Calculated properties

In the lab, unstrained SrTa2O6 (orthorhombic, Pnma) shows a band gap of 4.4 eV. PBE0 gives SrTa2O6 in C2/m (+1% biaxial strain in the (100) plane) a calculated Eg (direct) of 6.457 eV.

GW (G0W0@HSE06) predicts that RbN3 in R-3m has a calculated Eg (direct) of 7.412 eV.

GW (G0W0@PBE) gives B2PAs in P3m1 (+1.2% biaxial strain in the (0001) plane) a calculated Eg (direct) of 3.004 eV.

DSH gives silver zinc aluminum telluride (AgZn2AlTe4) in I-42m a calculated Eg (direct) of 2.299 eV.

Experiment gives AgAlSe2 (chalcopyrite, I-42d) a band gap of 2.55 eV. DFT (r2SCAN) gives silver aluminum selenide (AgAlSe2) in Ama2 (remark: doubtful: the gap is so narrow that the bands may be crossed or inverted) a calculated Eg (direct) of 0.104 eV.

hybrid DFT (HSE06) predicts that Sc6AsN5 in P31m has a calculated Eg (direct) of 2.764 eV and a hole effective mass mh* harmonically averaged over directions of 0.812 m_0.

hybrid DFT (HSE06) gives Pb4Al6O12Te in I-43m a calculated Eg (direct) of 3.252 eV and a hole effective mass mh* harmonically averaged over directions of 2.042 m_0.

In the lab, Kr (solid, Fm-3m) shows a band gap of 11.6 eV (single crystal). HSE03 predicts that Kr in Fm-3m has a calculated Eg (direct) of 8.367 eV.

hybrid DFT (HSE06) predicts that In2Al4P3Sb3 in P3m1 has a calculated Eg (direct) of 0.278 eV.

evGW0@PBEsol predicts that PbN3Br in P21/m (on the lattice of PbN3Cl) has a calculated Eg (direct) of 4.224 eV and a median optical transition energy of 6.714 eV.

Experimentally, unstrained Cu2ZnGeSe4 (I-4) has a band gap of 1.38 eV (powder, diffuse reflectance). r2SCANh gives Cu2ZnGeSe4 in Pmn2_1 (-0.8% biaxial strain in the (100) plane) a calculated Eg (direct) of 0.864 eV.

M06-SX gives La2Bi4O8BrCl in I4/mmm a calculated Eg (direct) of 3.147 eV.

DFT (r2SCAN) predicts that copper niobium oxide (CuNb13O33) in C2/m (+4.5% biaxial strain in the (100) plane) has a calculated Eg (direct) of 1.429 eV.

M11 gives sodium selenide (Na2Se) in Pn-3m a calculated Eg (direct) of 6.537 eV.

hybrid DFT (HSE06) gives barium silver nitride (BaAgN) in C2/c (+2.4% uniaxial strain along [010], other dimensions held) a calculated Eg (direct) of 1.261 eV.

Experimentally, HfO2 (P21/c) has a smallest direct gap of 5.61 eV (monoclinic, powder, 300 K, diffuse reflectance). GW (G0W0@PBE) predicts that monoclinic HfO2 in P21/c has a calculated Eg (direct) of 5.736 eV.